Crystal; Symmetry; Case; Functional; Remark; Result; expt.
InAuAgPd3; P3m1, trigonal; -; GGA-PBEsol; -; density of states within about 0.2 eV of the Fermi energy 0.365 states/eV per atom; -
LiNaS2; P3m1, trigonal; -; GGA-PBE; doubtful: it includes the strain energy of another functional's geometry; formation energy per atom -0.9 eV/atom; -
MnMg4Ca; P-6m2, hexagonal; -; revPBE; -; magnetization M 0.7 Bohr magnetons per atom; -
NbTaHf2C4; Imma, orthorhombic; Imma order with 62% unlike pairs; revPBE; doubtful: it includes the strain energy of another functional's geometry; formation energy per atom -0.8 eV/atom; -
orthorhombic sodium hydroxide; -; -; GGA-PBE; -; "cell parameter a 3.436 angstrom; unit cell dimension c 3.422 angstrom; ρ 1.947 g/cm3; nearest-neighbor distance averaged over all atoms 1.425 angstrom; d_min(O–first shell) 0.970 angstrom; distance from oxygen to the furthest atom in its first coordination sphere 0.970 angstrom"; a = 3.404 Å (alpha, orthorhombic, 300 K, Cmcm setting, synchrotron powder X-ray diffraction, on the paper's own axes), density 2.03 g/cm³
YSc2Al2N5; R3m; at 1.5 GPa; GGA-PBE; -; electron band mass 0.32 m₀; -
Ni2GeO4; Fd-3m; spins alternating (001) planes; PBEsol+U; -; largest atomic spin magnetic moment 1.676 μB; Ni2GeO4 (spinel, Fd-3m): ordered moment 2.2 μB (for Ni, neutron diffraction)
Hf3ZrO8; I-42m; -; GGA-PBEsol; -; electron band mass 0.81 m₀; -
NbV2WSi8; Pmmm; at 8 GPa; GGA-PBE; -; "distance from silicon to the furthest atom in its first coordination sphere 2.749 angstrom; volume change -3.967 %"; -
Zr2LaNaO6; P4/mmm, tetragonal; -; GGA-PBE; -; volume 14 Å^3/atom; -
B2 cesium chloride; -; -0.75% biaxial strain in the (111) plane; GGA-PBE; without LO-TO splitting; ω_max(Γ) 80 cm^-1; CsCl (Pm-3m): highest zone-centre phonon 101 cm⁻¹ (film, far-infrared transmission)
Al2GaInO6; R3, rhombohedral; -; revPBE; -; hole effective mass mh* harmonically averaged over directions 1.838 m₀; -
magnesium; R-3m, rhombohedral; -; PBE+D3; -; volume 23 Å^3/atom; Mg (P63/mmc): volume 23.79 Å³/atom (diffraction)
Hg2BrI; I4mm, tetragonal; +1% biaxial strain in the (110) plane; GGA-PBEsol; -; "frequency of the lowest Γ-point optical mode (negative values denote imaginary frequencies) 23.69 cm^-1; average high-frequency dielectric constant 7.737; static refractive index n(0) averaged over directions 2.781"; -
MgSnSb2; Ima2; -; GGA-PBEsol; -; volume 27 Å^3/atom; -
W3NbS7Se; Pm, monoclinic; +2% uniaxial strain along [100], other dimensions held; GFN1-xTB (tight binding); -; "density of states within about 0.4 eV of the Fermi energy 0.330 states/eV per atom; energy difference ΔE with respect to the unstrained lattice 3.663 meV atom⁻¹; uniaxial stress σ (positive in tension) 3.188 GPa"; -
WAsF; P-6m2, hexagonal; -; LAK; doubtful: it includes the strain energy of another functional's geometry; formation energy per atom -0.4 eV/atom; -
hafnium silicate; F-43m, cubic; -3.6% uniaxial strain along [111]; GGA-PBEsol; -; "frequency of the lowest Γ-point optical mode (negative values denote imaginary frequencies) -46.11 cm^-1; average high-frequency dielectric constant 2.246"; unstrained HfSiO4 (phase not stated): electronic permittivity 3.8
Ru3LaSi2; P6/mmm, hexagonal; -; GGA-PBE; -; volume 17 Å^3/atom; Ru3LaSi2 (P63/m): volume 16.55 Å³/atom (diffraction)
W2TiRuO8; Pm; +1% biaxial strain in the (001) plane; r²SCAN; -; density of states within about 0.4 eV of the Fermi energy 0.378 states/eV per atom; -
Zn2Li2PAs; R3m, rhombohedral; +1.2% biaxial strain in the (0001) plane; CHGNet 0.3.0 (machine-learned potential); -; "energy difference ΔE with respect to the unstrained lattice 0.942 meV atom⁻¹; ⟨σ∥⟩ (tension positive) 0.700 GPa"; -
Sc2YLuO6; P4/mmm, tetragonal; -; AM05; doubtful; hole effective mass mh* harmonically averaged over directions 0.640 m₀; -
wurtzite CdSe; P63mc; -1% uniaxial strain along [0001]; PBEsol+D3(BJ); without LO-TO splitting; ω_max(Γ) 203 cm^-1; -
Cu4AgIr; Pm, monoclinic; -; SevenNet-l3i5 (machine-learned potential); -; incompressibility 160 GPa; -
yttrium phosphide; Fm-3m, cubic; -; GGA-PBE; -; formation energy per atom -1.7 eV/atom; formation enthalpy -73.7 kcal/mol (NaCl type)
NbTaCSi; R3m; -; revPBE; -; "density of states within about 0.2 eV of the Fermi energy 0.669 states/eV per atom; Fermi-surface average of vF 5.000 10⁵ m/s"; -
NbZrO4; P-4m2, tetragonal; +1.5% biaxial strain in the (001) plane; r²SCAN; doubtful; energy difference ΔE with respect to the unstrained lattice 8.701 meV atom⁻¹; -
vacancy-ordered double perovskite Rb2TeCl6; Fm-3m; -; GLLB-SC; -; hole effective mass mh* harmonically averaged over directions 2.653 m₀; -
V2TiHfN4; P2/m, monoclinic; -; GGA-PBEsol; -; formation energy per atom -1.6 eV/atom; -
KCsTeCl6; F-43m, cubic; +3% biaxial strain in the (111) plane; r2SCAN+D3(BJ); doubtful; electron band mass 0.73 m₀; -
lithium bismuthate; R-3c, rhombohedral; -; PBEsol+D3; -; calculated minimum direct energy gap 0.670 eV; LiBiO3 (Pccn): optical gap 1.63 eV (diffuse reflectance)
SnGe; F-43m; -; rSCAN; doubtful; density of states within about 0.2 eV of the Fermi energy 0.017 states/eV per atom; -